Simulation summary

MgCdSe2 (No. 160); SOGGA; E − E(P-4m2): 0.32 meV/atom
CsKH2 (No. 160); PBEsol+D4; incompressibility: 13 GPa
Ba2CuSeO6 (Fm-3m); DFT-PBEsol; ΔE_f: -1.64 eV atom⁻¹
K2HOCl (No. 11); PBEsol+D3(BJ); computed electronic band gap: 3.81 eV
Nb3MoCN2 (Imm2); DFT-r2SCAN; D(E) averaged from about 0.2 eV below to about 0.2 eV above E_F: 0.362 states/eV per atom
SrAl2P2 (P63/mmc), on the lattice of SrAl2As2; DFT-PBEsol (remark: doubtful: the gap is so narrow that the bands may be crossed or inverted); computed electronic band gap: 0.14 eV
Ga2Al2N3As (No. 156), at p = 20 GPa; DFT-r2SCAN; relative change in volume ΔV/V_0: -10.67 %
Ni3PdIn4 (No. 229); DFT-r2SCAN; incompressibility: 135 GPa
anatase (TiO2), +1.5% uniaxial strain parallel to [100]; PET-MAD-S 1.6+D3(BJ) (machine-learned potential); average volume per atom: 11.3 Å^3/atom; vs experimental value: unstrained TiO2 (I41/amd): volume 11.17 Å³/atom (diffraction)
CsBrF2 (No. 58), at p = 6 GPa; PBEsol+D3; average volume per atom: 19.7 Å^3/atom
KGdTe2 (No. 166), +1.6% uniaxial strain parallel to [0001]; DFT-HSE06; average volume per atom: 36.7 Å^3/atom; vs experimental value: unstrained KGdTe2 (R-3m): volume 35.66 Å³/atom (diffraction)
Ge2P2Te5 (P-3m1); r²SCAN+rVV10; ΔE_f: 0.10 eV atom⁻¹
Ta4W4CuRu (No. 65); MACE-MPA-0 (machine-learned potential); aggregate shear-wave velocity V_S: 2.369 km s⁻¹; Debye temperature from elastic constants: 312.3 K
RbSrCO3F (No. 187), +2% biaxial strain parallel to (10-10), zero out-of-plane strain; DFT-r2SCAN; strain energy: 4.603 meV/atom; mean in-plane stress σ_∥ (positive = tensile): 2.092 GPa
Sn3S4Te2 (No. 164); r²SCAN+rVV10; ΔE_f: -0.37 eV atom⁻¹
BaPdZn2 (No. 166); DFT-PBEsol (remark: without LO-TO splitting); highest-frequency Γ mode without LO–TO splitting: 186 1/cm